Formula	Space group	System	Functional	Remark	Result	lab value
SrBeF4	I41/a, no. 88	-	r2SCAN+U, scaled to measurement	-	energy of Mn²⁺'s emission from r2SCAN+U 2.47 eV	-
Mn2Al3	P4132, no. 213	-	r2SCAN	-	elongation of the equilibrium shape 1; flatness of the equilibrium shape 1; mean surface energy of the equilibrium shape 1.51 J/m²; formation energy of a 5 nm particle -0.039 eV per atom; sphericity of the equilibrium shape 0.98	-
Ca5Ta4O15	P-3m1, no. 164	-	r2SCAN	-	formation energy -3.24 eV per atom	-
Sc3GaO6	R-3	-	r2SCAN	-	shear modulus 85.7 GPa; Young's modulus 223 GPa	-
Sc6WN8	Fm-3m	-	LDA	-	bulk modulus 210 GPa	-
Ti2B2O7	C2/c, no. 15	-	r2SCAN	-	formation energy -2.89 eV per atom	-
CaAs	P-62m	elements: metals	r2SCAN	another defect is cheaper	energy of the cheapest swap of two unlike atoms 6.37 eV	-
In3P3Se4S8	C2, no. 5	-	HSE06+D3	-	formation energy -0.41 eV per atom	-
CuAl3PN5	C2221, no. 20	-	r2SCAN	-	formation energy -1.10 eV per atom	-
CuBe2GaTe4	I-4	(102) surface	r2SCAN+rVV10	-	surface energy 0.55 J/m²	-
NaTaO3	R-3c, no. 167	-	r2SCAN+U	-	magnetic moment 0.00 μB per atom	-
Ca6In2NF	Fm-3m, no. 225	-	r2SCAN	-	volume 24.1 Å³ per atom	-
Na2Cu2MgZnTe4	Pm, no. 6	-	r2SCAN	-	formation energy -0.66 eV per atom	-
Be3AlN3	P63/mmc, no. 194	neutral N vacancy, N-rich chemical potentials	r2SCAN	-	formation energy 6.41 eV	-
RbBe2(BO3)F2	R32	-	r2SCAN	-	formation energy -3.04 eV per atom	-
NaHfTa4Bi	P4/nmm, no. 129	-	r2SCAN+rVV10	-	magnetic moment 0.00 μB per atom	-
Li2BaTa2O7	I4/mmm, no. 139	-	r2SCAN	-	volume 12.0 Å³ per atom	-
TiCd2	P-3m1	-	PBEsol	-	density 7.99 g/cm³; energy above competing phases 114 meV/atom; states at Fermi level 0.80 per eV per atom	-
BiTh2O2	I4/mmm	(102) surface	r2SCAN	-	surface energy 1.04 J/m²	-
BaLa3W8Si8C4	P4/mmm, no. 123	-	r2SCAN	-	shear modulus 121 GPa; Young's modulus 294 GPa	-
Sc5HfTaN8	Immm	-	r2SCAN	-	magnetic moment 0.00 μB per atom	-
AcSiSe3	P21/c	-	r2SCAN+rVV10	-	formation energy -1.51 eV per atom	-
Zn16TiSi15N32	P1, no. 1	-	r2SCANh	-	formation energy -0.99 eV per atom	-
BaAuC6	Pmm2, no. 25	-	r2SCAN+rVV10	-	theoretical band gap 0.00 eV	-
alpha-PbO2-type GeO2	Pbcn, no. 60	-	HSE06	-	theoretical band gap 4.07 eV	GeO2 (rutile, P42/mnm): band gap 4.68 eV (10 K, optical absorption)
LiScHf4Zr15O39	P1	-	r2SCAN	-	energy above competing phases 33 meV/atom	-
ThS2	P-3m1	-	r2SCAN+D4	-	density 5.42 g/cm³; energy above competing phases 184 meV/atom	ThS2 (Pnma): density 7.3 g/cm³ (pycnometry)
(100) LiTa3Os4 surface	I4/mmm, no. 139	-	r2SCAN	-	work function 4.83 eV	-
Pt2Si3	P21/c, no. 14	-	r2SCAN	-	shear modulus 85 GPa; Young's modulus 218 GPa	-
HgF2·H2O	P21/c, no. 14	-	r2SCAN+rVV10	-	volume 10.2 Å³ per atom	-
KSc2Os	P4/nmm	-	r2SCAN	-	formation energy -0.19 eV per atom	-
KNaSn2O3	P213, no. 198	-	HSE06	-	theoretical least direct gap 1.46 eV; theoretical band gap with spin-orbit coupling 1.32 eV	-